HfZrTi2O8 [No. 25], shear strain of +1.5% between the [001] and [010] directions
functional: HSE06
calculated direct gap Eg,dir: 3.748 eV

La2ScAlO6 [No. 87], under uniaxial strain of -1% in the [100] direction
functional: PBE
calculated direct gap Eg,dir: 3.393 eV

Hf2TiGeO8 [No. 8], (001)-plane biaxial strain: +1%
functional: optB88-vdW
calculated direct gap Eg,dir: 2.976 eV

GeSb2Te4, two-dimensional crystal
functional: PBEsol
calculated direct gap Eg,dir: 0.545 eV

LaScAl2O6 [No. 44]
functional: LDA (VWN)
calculated direct gap Eg,dir: 3.614 eV

ZrSe3 [No. 11]
functional: GFN1-xTB (tight binding)
remark: doubtful: the gap is so narrow that the bands may be crossed or inverted
calculated direct gap Eg,dir: 0.463 eV

Tl2ClI [No. 38]
functional: HSE06@PBE
calculated direct gap Eg,dir: 2.100 eV

Zr2HfTiO8 [No. 1]
functional: GW (G0W0 from PBEsol)
calculated direct gap Eg,dir: 4.779 eV

Ag2GaAlO4 [P-3m1]
functional: GW (G0W0 from PBE)
calculated direct gap Eg,dir: 3.303 eV

GeSi4C5 [No. 8], under uniaxial strain of +3% in the [010] direction
functional: PBEsol
calculated direct gap Eg,dir: 1.843 eV

WMoSTe3 [No. 44], (010)-plane biaxial strain: -3%
functional: r2SCAN0
calculated direct gap Eg,dir: 1.666 eV

SnSiC2 [P3m1]
functional: HSE06@PBE
calculated direct gap Eg,dir: 2.993 eV

W2MoO9 [No. 164], (0001)-plane biaxial strain: +3.6%
functional: HSE06@PBE
calculated direct gap Eg,dir: 2.021 eV

Zn2GeTe3 [No. 156]
functional: rev-vdW-DF2
calculated direct gap Eg,dir: 0.968 eV

half-Heusler TaFeSb
functional: GW (G0W0 from LDA)
calculated direct gap Eg,dir: 1.314 eV

LaLuAl2O6 [No. 155]
functional: r2SCAN
calculated direct gap Eg,dir: 5.439 eV

LiH [No. 225]
functional: HSE06@PBE
calculated direct gap Eg,dir: 3.985 eV

Al3BSb2As2 [Pmm2]
functional: LDA
remark: doubtful: the gap is so narrow that the bands may be crossed or inverted
calculated direct gap Eg,dir: 0.177 eV

KBaTiNbO6 [No. 216]
functional: PBEsol
calculated direct gap Eg,dir: 1.619 eV

YScH6O6 [No. 174]
functional: LAK
calculated direct gap Eg,dir: 4.417 eV

zinc blende ZnS
functional: LDA
calculated direct gap Eg,dir: 2.062 eV
experimental value: band gap 3.6 eV (sphalerite)

CaPbTe2 [No. 123]
functional: PBE0@PBE
calculated direct gap Eg,dir: 2.043 eV

demicheleite-(Br) (BiSBr) [Pnma], +1.5% uniaxial strain along [010]
functional: PBE0@PBE
calculated direct gap Eg,dir: 3.367 eV
experimental value: BiSBr (Pnma): smallest direct gap 2.03 eV (film, photothermal deflection spectroscopy)

WMoS4, two-dimensional crystal, under an in-plane biaxial strain of -1.5%
functional: rev-vdW-DF2
calculated direct gap Eg,dir: 1.828 eV

GaAl4Sb5 [No. 44], (100)-plane biaxial strain: +1.5%
functional: HSE06@PBE
remark: doubtful: the k-mesh, or the interpolation on it, may be too coarse
calculated direct gap Eg,dir: 1.553 eV
experimental value: Al0.8Ga0.2Sb (alloy, F-43m): band gap 1.49 eV (300 K, cast ingot, p-type 8.6e17 to 2.8e18 cm-3, optical)

MoSnSi [No. 153], (0001)-plane biaxial strain: -2%
functional: PBE+D2
calculated direct gap Eg,dir: 0.477 eV

SnSi3O8 [No. 10], (001)-plane biaxial strain: +1.6%
functional: PBE
calculated direct gap Eg,dir: 2.698 eV

B2AsSb [No. 156]
functional: PBEsol
calculated direct gap Eg,dir: 1.037 eV

PNbS5 [No. 6]
functional: PBE
remark: doubtful: the gap is so narrow that the bands may be crossed or inverted
calculated direct gap Eg,dir: 0.122 eV

YScAlN3 [No. 38], external pressure of 12 GPa
functional: r2SCAN
calculated direct gap Eg,dir: 0.817 eV

Sb2Ga3AlP6 [P1]
functional: PBE
remark: doubtful: the gap is so narrow that the bands may be crossed or inverted
calculated direct gap Eg,dir: 0.626 eV

LiAlS2 [No. 156], (0001)-plane biaxial strain: -1.5%
functional: HSE06
calculated direct gap Eg,dir: 2.772 eV